Calculated properties

- InScN2 [R3m]: PET-OMat-S (machine-learned potential) (remark: without LO-TO splitting) highest optical phonon frequency at Γ 619 cm⁻¹
- Pb<sub>2</sub>SnTiO<sub>6</sub> [Fm-3m, #225]: MACE-MPA-0 (machine-learned potential) (remark: without LO-TO splitting) highest optical phonon frequency at Γ 746 cm⁻¹
- Al2SeS, sheet, on the lattice of Ga2SeS: PET-OMAD-S (machine-learned potential) (remark: without LO-TO splitting) highest optical phonon frequency at Γ 466 cm⁻¹
- PtAl<sub>2</sub> [Fm-3m, #225], on the lattice of PtIn2: RPBE (remark: without LO-TO splitting) highest optical phonon frequency at Γ 146 cm⁻¹
- 4H-SiC, -1.2% biaxial strain in the (0001) plane: PBE (remark: without LO-TO splitting) highest optical phonon frequency at Γ 906 cm⁻¹ [lab value: unstrained SiC (3-layer polytype, F-43m): highest zone-centre phonon 795 cm⁻¹ (Raman)]
- rock-salt YAs [Fm-3m, #225]: PBE (remark: without LO-TO splitting) highest optical phonon frequency at Γ 177 cm⁻¹
- TiSi [Cmmm, #65]: PBEsol (remark: without LO-TO splitting) highest optical phonon frequency at Γ 365 cm⁻¹
- YPb<sub>2</sub>BiO<sub>6</sub> [Fm-3m, #225]: PBE (remark: without LO-TO splitting) highest optical phonon frequency at Γ 719 cm⁻¹
- GeHf<sub>2</sub>O<sub>6</sub> [C222, #21]: MACE-MPA-0 (machine-learned potential) (remark: without LO-TO splitting) highest optical phonon frequency at Γ 894 cm⁻¹
- delafossite CuScO2 [R-3m]: r²SCAN (remark: without LO-TO splitting) highest optical phonon frequency at Γ 700 cm⁻¹
- C15 TaV<sub>2</sub> [Fd-3m, #227]: r²SCAN (remark: without LO-TO splitting) highest optical phonon frequency at Γ 357 cm⁻¹
- Sr<sub>2</sub>GaTaO<sub>6</sub> [I4/m, #87]: PBE (remark: without LO-TO splitting) highest optical phonon frequency at Γ 807 cm⁻¹